Computed values

Compound & Symmetry & Case & Method & Volume [Å³/atom] & experiment \\
\hline
LaBiAl2O6 & Cmc21 & - & r2SCAN & 11.0 & - \\
cubic rubidium niobate & - & - & r2SCAN & 13.2 & RbNbO3 (P-1): volume = 17.24 Å³/atom (diffraction) \\
TiO₃H₄F₂ & P1̄ & - & r²SCAN+rVV10 & 9.3 & - \\
AgCd₂AlO₄ & I4̄2m & - & r2SCAN & 14.3 & - \\
Rb3Mg3H2Br7 & Cmcm & - & r²SCAN+rVV10 & 28.4 & - \\
MnTi4SnO12 & Cmmm & - & r²SCAN+U & 10.5 & - \\
Ta₄FeCo₃Ge₄ & P4̄3m & - & r2SCAN & 15.3 & - \\
Fe₁₀Pt₁₇Al₃ & C2 & - & r2SCAN & 14.3 & - \\
Nb₁₁FeSi₂₄ & C222 & - & r2SCAN & 14.4 & - \\
KCuSnSe₃ & C2/c & - & r²SCAN+rVV10 & 27.4 & - \\
Sc2W3C5 & R-3m & - & r2SCAN & 11.0 & - \\
Sr2MgCdAs2Se & R3m & - & r²SCANh & 26.9 & - \\
BiAl(BO₃)₂ & C2 & - & r²SCAN+rVV10 & 12.2 & - \\
B2 ZrCo & Pm-3m & no spin & r2SCAN & 15.8 & ZrCo (Pm-3m): volume = 16.09 Å³/atom (diffraction) \\
CsGaTe₂ & C2/c & - & r2SCAN & 42.1 & - \\
ScZr₃C₂ & P3̄m1 & - & r2SCAN & 17.4 & - \\